Calculated properties

1. GaBP2 [P3m1], +2% uniaxial strain along [1-100]: PET-OMAD-S (machine-learned potential) lattice thermal conductivity (κ_xx + κ_yy + κ_zz)/3 at 300 K 45.47 W m⁻¹ K⁻¹, in-plane (⊥ c) lattice thermal conductivity at 300 K 48.30 W m⁻¹ K⁻¹, lattice thermal conductivity parallel to c (300 K) 39.80 W m⁻¹ K⁻¹, average κ_L at 300 K (isotopically pure) 48.03 W m⁻¹ K⁻¹
2. 2H-tungsten diselenide, uniaxial [0001] strain of -3%: PET-OMAD-S+D3(BJ) (machine-learned potential) lattice thermal conductivity (κ_xx + κ_yy + κ_zz)/3 at 300 K 41.66 W m⁻¹ K⁻¹, in-plane (⊥ c) lattice thermal conductivity at 300 K 57.75 W m⁻¹ K⁻¹, lattice thermal conductivity parallel to c (300 K) 9.489 W m⁻¹ K⁻¹, average κ_L at 300 K (isotopically pure) 45.91 W m⁻¹ K⁻¹ [experimental value: unstrained WSe2 (P63/mmc): thermal conductivity = 2 W/(m K) (along c, bulk), thermal conductivity = 40 W/(m K) (in the basal plane, 295 K, time-domain thermoreflectance), thermal conductivity = 2.2 W/(m K) (along c, 295 K, time-domain thermoreflectance)]